We ran GGA-PBE on Hf3Si3N8 (R3) and found that its lattice constant a is 9.267 Å and its lattice constant c is 6.713 Å. We ran r²SCAN on Zn incorporated on the Ag sublattice in cubic Ba2AgSb (barium silver antimonide) (#225) (site fraction 1/8) and found that its lattice constant a is 8.334 Å, its mean distance from the doped site to its 8 nearest neighbours is 3.651 Å and its change in volume per atom is 0.171 %. We ran GGA-PBEsol on monoclinic HfTiSi2 (hafnium titanium silicide) (#11) (ε_biaxial = -0.8%, strain plane (001) in the ordered-cell basis) and found that its lattice constant a is 5.057 Å, its lattice constant b is 3.655 Å and its lattice constant c is 6.721 Å. We ran PBE+D3(BJ) on demicheleite-(Cl) (bismuth sulfochloride) and found that its lattice constant a is 7.780 Å, its lattice constant b is 3.987 Å and its lattice constant c is 9.779 Å. As measured, it has a = 7.751, b = 3.995, c = 9.992 Å (diffraction, on the paper's own axes). When trigonal Mo4S4SeTe3 (#156) is calculated with PBE+D3(BJ), the lattice constant a is 3.293 Å and the lattice constant c is 25.55 Å. We ran GGA-PBEsol on Ge incorporated on the Al sublattice (8-fold site) in tetragonal TiCo2Al2 intermetallic (#107) (dopant: Ge, 25%) and found that its lattice constant a is 2.770 Å, its lattice constant c is 16.29 Å, its mean distance from the doped site to its 8 nearest neighbours is 2.431 Å and its change in volume per atom is 0.368 %. When Pb2SSe (P4/mmm) is calculated with GGA-PBEsol, the lattice constant a is 4.247 Å, the lattice constant c is 6.002 Å, the density is 8.057 g/cm³, the mean distance to the nearest neighbour is 3.001 Å and the shortest distance between two atoms is 3.001 Å. When diamond cubic silicon (#227) is calculated with GGA-PBEsol, the lattice constant a is 5.432 Å, the density is 2.327 g/cm³, the mean distance to the nearest neighbour is 2.352 Å and the shortest distance between two atoms other than H is 2.352 Å. In the lab, Si (Fd-3m) shows a = 5.43 Å (face-centred cubic) and a density of 2.33 g/cm³ (diamond type). We ran r²SCAN on As incorporated on the Te sublattice (next to 1 Cd and 3 Zn) in trigonal CdZnTe2 (cadmium zinc telluride) (#156) (dopant: As, 12.5%) and found that its lattice constant a is 4.390 Å, its lattice constant c is 7.375 Å, its mean distance from the doped site to its 4 nearest neighbours is 2.477 Å and its change in volume per atom is -3.642 %. We ran GGA-PBEsol on monoclinic nickel trialuminide (NiAl3) (#12) and found that its lattice constant a is 8.859 Å, its lattice constant b is 2.797 Å, its lattice constant c is 4.600 Å, its density is 4.163 g/cm³, its mean distance to the nearest neighbour is 2.564 Å and its β of the conventional cell is 102.2 °. Experiment gives NiAl3 (Pnma) a density of 3.957 g/cm³ (X-ray). We ran DFT-LDA on P incorporated on the Si sublattice (site 1 of 3) in trigonal Sn2Pb3Si3 (tin lead silicide) (#156) (dopant: P, 8.33%) and found that its lattice constant a is 4.375 Å, its lattice constant c is 14.41 Å, its mean distance from the doped site to its 4 nearest neighbours is 2.638 Å and its change in volume per atom is 0.371 %. We ran GGA-PBE on trigonal GeSi2C2Sn (#156) and found that its lattice constant a is 3.524 Å and its lattice constant c is 8.808 Å.